We ran r2SCAN meta-GGA on NiPd3 (space group Cmmm, #65) (remark: without LO-TO splitting) and found that its highest phonon wavenumber at q = 0 (without LO–TO splitting) is 253 cm⁻¹.
We ran mBEEF on HgGeSe (space group P3m1, #156) and found that its R at 589 nm is 48.20 %, its refractive index at a wavelength of 589 nm is 4.557, its extinction coefficient at 589 nm is 2.076, its refractive index at a wavelength of 193 nm is 0.715 and its extinction coefficient at 193 nm is 1.898.
When PbZrO3 (space group Amm2, #38) is calculated with vdW-DF, the ΔE_f is -2.72 eV per atom.
When LaNiO3 (space group P4/mbm) is calculated with PBEsol+DMFT, the largest paramagnetic-state d-shell local moment at long times is 0.538 Bohr magnetons, the max. instantaneous d moment is 1.342 Bohr magnetons and the mass enhancement m*/m is 2.634.
When L12 FePd3 (-2.4% uniaxial strain along [110]) is calculated with r2SCAN meta-GGA, the atomic volume is 14.2 Å³/atom.
When CoNiP (space group P4/nmm, #129) (+3% biaxial strain in the (100) plane) is calculated with r2SCAN meta-GGA (remark: doubtful), the ΔE vs. the undeformed cell is 20.15 meV atom⁻¹.
When CuAlOSe (space group P4/nmm, #129) (at 0.5 GPa) is calculated with HSE06 hybrid DFT, the calculated band-gap energy is 0.00 eV.
When TiSn2Te6 (space group R-3, #148) is calculated with PBEsol+DMFT, the largest paramagnetic-state d-shell local moment at long times is 0.157 Bohr magnetons, the max. instantaneous d moment is 1.552 Bohr magnetons and the mass enhancement m*/m is 1.046.
When Mn4NiIn5 (space group P4/mmm, #123) is calculated with DFT (PBEsol), the R at 589 nm is 51.35 %, the refractive index at a wavelength of 589 nm is 2.591, the extinction coefficient at 589 nm is 2.900, the refractive index at a wavelength of 193 nm is 1.004 and the extinction coefficient at 193 nm is 2.559.
When SnGe2Si5 (space group Pmm2) is calculated with SCAN+rVV10, the atomic volume is 22.1 Å³/atom.
We ran HSE06 hybrid DFT on Ag2InGaSe4 (space group I-4, #82) and found that its ΔE_f is -0.47 eV per atom.
We ran v2-sregTM on Ni6ZnPb (space group P-6m2, #187) and found that its magnetization M is 0.18 Bohr magnetons per atom.
When AgTeS2 (space group Pmn21, #31) (+2% biaxial strain in the (010) plane, other dimensions held) is calculated with SCAN+rVV10 (remark: doubtful: the average over energy may be far from the value at the Fermi level itself, and can even change the other way), the DOS within ~0.2 eV of E_F is 0.173 states/eV per atom.
We ran rev-vdW-DF2 on C2Cl4 (space group P21/c) (at 2 GPa) (remark: doubtful: two programs disagree under rev-vdW-DF2) and found that its CBM effective mass is 2.16 m0.
We ran PET-OMAD-S (machine-learned potential) on Ga2Al6N4Sb3As (space group Cm, #8) (+3% uniaxial strain along [010]) and found that its atomic volume is 18.3 Å³/atom.
When GaSF (space group P3m1, #156) (at 0.5 GPa) is calculated with AK13, the CBM effective mass is 0.40 m0.
When Ti8FeCo3In4 (space group P1) (at 4 GPa) is calculated with r²SCAN+rVV10, the atomic volume is 16.0 Å³/atom.
We ran r2SCAN meta-GGA on Ti3NbCo2 (space group P4/mmm, #123) and found that its DOS within ~0.2 eV of E_F is 0.953 states/eV per atom, its arithmetic mean of the Voigt and Reuss shear moduli is 54.74 GPa, its E_Hill is 148.4 GPa, its stiffness matrix element C11 is 254.2 GPa, its stiffness matrix element C12 is 144.6 GPa and its stiffness matrix element C13 is 137.7 GPa.
Experiment gives PuTe (Fm-3m) a bulk modulus of 34 GPa (high-pressure X-ray diffraction). When PuTe (space group Pm-3m, #221) is calculated with r2SCAN meta-GGA (remark: doubtful), the bulk modulus B_0 is 61 GPa.
When ordered ScAs0.5Sb0.5 (space group R-3m, #166) is calculated with MACE-MPA-0 (machine-learned potential), the ΔE_f is -1.14 eV per atom.
When LaY3Ge2Mo2O16 (space group C2, #5) (+1.5% biaxial strain in the (010) plane) is calculated with r2SCAN meta-GGA, the ΔE vs. the undeformed cell is 4.728 meV atom⁻¹ and the average of the two in-plane principal stresses (tension taken as positive) is 4.256 GPa.
We ran HSE06 hybrid DFT on RuNiCoGa (space group F-43m) and found that its ΔE_f is -0.19 eV per atom.
When TiTa3 (space group Fm-3m, #225) is calculated with sX-LDA, the DOS within ~0.2 eV of E_F is 1.352 states/eV per atom and the mean carrier speed at the Fermi energy is 6.069 10⁵ m/s.
We ran TASK on MgSiN2 (space group Cm, #8) (on the lattice of MgGeN2) and found that its CBM effective mass is 0.33 m0.